Computed values

FH₂MgRb [P4/mmm] by r2SCAN => average volume per atom 14 Å^3/atom
Al₅SrY₄ [P4/mmm] by r2SCAN => formation energy -0.4 eV/atom
hexagonal GeMn₃ by r2SCAN => formation energy -0.1 eV/atom
Tb(SeO3)Cl [Pnma] by r2SCAN => avg. Bader vol. (Tb) 14.2 Å3, avg. Bader vol. (Se) 16.6 Å3, avg. Bader vol. (Cl) 33.7 Å3, avg. Bader vol. (O) 16.0 Å3
Cs₂NiSe₄Ta [C2/c] by r2SCAN+rVV10 => average volume per atom 33 Å^3/atom
Mg₄Pt₄Sr₃ [Immm] by r2SCAN => number of 5d electrons per platinum atom in filled states 9.5, band center ε_5d − EF of occupied Pt states -3.00 eV
Hg₂In₃NiY₃ [P6̄2m] by r2SCAN => L* value 74, a* coordinate in CIELAB color space 5, b* (CIELAB color) -3, colour coordinate C* (CIELAB) 6
Ag₄Hg₃Se₉Sn₂ [P1] by r2SCAN+rVV10 shifted to the HSE06 gap => refractive index n at 19° from [010] (λ = 589 nm) 3.17, refractive index at 589 nm for light polarized at 34° to a 3.41, n (λ = 589 nm, E at 38° to c) 3.48
SbSc₅Zn₂ [I4/mcm] by r2SCAN => reflectance (λ = 450 nm) 40 %, reflectance (λ = 550 nm) 42 %, reflectance (λ = 633 nm) 51 %, reflectance (λ = 650 nm) 53 %
AuGe₄Rb₃ [Pmmn] by r2SCAN => energy above the ground-state hull 0.0 meV per atom, E_coh per atom 2.96 eV/atom, density ρ 4.64 g/cm3, E_form (SOC) -0.315 eV/atom
RbTiCl4 [C2/c] by r2SCAN+U+rVV10 => Ti atomic magnetic moment μ(Ti) 0.82 μB
C₆H₈CuN₆O₈ [P2₁/c] by r2SCAN+rVV10 => formation energy -0.5 eV/atom
C₇H₃CdNO₄ [P2₁/c] by r2SCAN+rVV10 => mean atoms-in-molecules (AIM) charge on Cd 1.41 e, mean atoms-in-molecules (AIM) charge on C 0.66 e, mean atoms-in-molecules (AIM) charge on O -1.25 e, mean atoms-in-molecules (AIM) charge on N -1.31 e, mean atoms-in-molecules (AIM) charge on H 0.10 e
B₂Ca₂GeO₇ [P4̄2₁m] by r2SCAN => me* in the ab plane 0.50 m_e, electron effective mass along c 0.97 m_e
Ba₄HIN₂ [R3̄m] by r2SCAN+rVV10 => formation energy -1.0 eV/atom
LaSnGe2 [P4/mmm] by r2SCAN => imaginary dielectric function ε2 (interband only) at 0.5 eV 134, imaginary dielectric function ε2 (interband only) at 0.75 eV 68, imaginary dielectric function ε2 (interband only) at 1 eV 35, imaginary dielectric function ε2 (interband only) at 1.25 eV 28, imaginary dielectric function ε2 (interband only) at 1.5 eV 26, imaginary dielectric function ε2 (interband only) at 2 eV 20
Au₄TiZr₃ [P4mm] by r2SCAN => formation energy -0.5 eV/atom
Sn₂Ta₃Ti₃ [R32] by r2SCAN => Ti atomic magnetic moment μ(Ti) 0.38 μB, Ta atomic magnetic moment μ(Ta) 0.05 μB
As₂CuMnSr [I4̄m2] by r2SCAN => K0 60 GPa
AuGa₃La₂ [Pmm2] by r2SCAN => worst-axis ρ0λ 27.2 ×10⁻¹⁶ Ω m²
Bi₃La₂Y [P3̄m1] by r2SCAN+rVV10 => reflectance (λ = 450 nm) 40 %, reflectance (λ = 550 nm) 39 %, reflectance (λ = 633 nm) 39 %, reflectance (λ = 650 nm) 39 %
Al2O3 [Pbcn] by r2SCAN => average volume per atom 8 Å^3/atom; vs expt.: Al2O3 (R-3c): volume = 8.50 Å³/atom (diffraction)
AlN₈Ti₇ [Fm3̄m] by r2SCAN => imaginary dielectric function ε2 (interband only) at 0.5 eV 109, imaginary dielectric function ε2 (interband only) at 0.75 eV 28, imaginary dielectric function ε2 (interband only) at 1 eV 9.3, imaginary dielectric function ε2 (interband only) at 1.25 eV 5.7, imaginary dielectric function ε2 (interband only) at 1.5 eV 4.8, imaginary dielectric function ε2 (interband only) at 2 eV 2.6
Co₂Ge₄Tb₃ [C2/m] by r2SCAN => number of 4p electrons per germanium atom in filled states 2.9, band center ε_4p − EF of occupied Ge states -3.00 eV